NaPt4Si4 in I422; r²SCAN; formation energy per atom: -0.7 eV per atom
LiGeI3 in R3m; r²SCAN+D4; total magnetic moment per atom: 0.0 μB/atom
Li2SrMg(PO4)2 in P-3, gap: HSE06, wavelength: 589, thickness: 500; r²SCAN with independent particles and HSE06's gap, at long wavelengths; zero-frequency IPA refractive index n(0): 1.64; long-wavelength birefringence in the independent-particle approximation: 0.000
CsCuMgTe2 in I-4m2; PBE; density ρ: 4.87 g/cm3; energy above the convex hull of competing phases: -42 meV atom⁻¹; cohesive energy of the solid: 2.87 eV per atom
Li2S in Pnma; HSE06; atomic volume: 14 Å^3/atom [experiment: Li2S (Fm-3m): volume 15.62 Å³/atom (diffraction)]
CsCl-type MnHg; r²SCAN; total magnetic moment per atom: 0.0 μB/atom
CsMnP in P4/nmm; r²SCAN+rVV10; total magnetic moment per atom: 0.0 μB/atom
BaCoSi2O6 in Cmme; r²SCAN+U; atomic volume: 14 Å^3/atom
Mn2BiSb in P-3m1, transition: Curie; PBE linear response, mean field; linear-response mean-field estimate of the Curie point: 778 K
Cs2AgCuO2 in C2/m; r²SCANh; calculated band gap E_g: 2.1 eV
Y2MgH8 in I4/mmm; HSE06; calculated E_g (direct): 2.04 eV
Gd2MoO4N in C2/m; PBE; density ρ: 7.32 g/cm3; cohesive energy of the solid: 6.48 eV per atom
KFe2F6 in P-31c; r²SCAN+U+rVV10; max. atomic moment: 4.07 μ_B; J_s: 0.00 T; energy by which FM order is favored over the best competing order: -1 meV per magnetic atom
La2HgBi4 in P-4m2; r²SCAN; density ρ: 9.63 g/cm3; energy above the convex hull of competing phases: 17 meV atom⁻¹; cohesive energy of the solid: 3.23 eV per atom; N(E_F): 0.38 per eV per atom
RbMnMoF6 in F-43m; PBE; total magnetic moment per atom: 0.2 μB/atom
BeSiAsP in Cc; r²SCAN; density ρ: 3.34 g/cm3; energy above the convex hull of competing phases: 4 meV atom⁻¹; cohesive energy of the solid: 4.05 eV per atom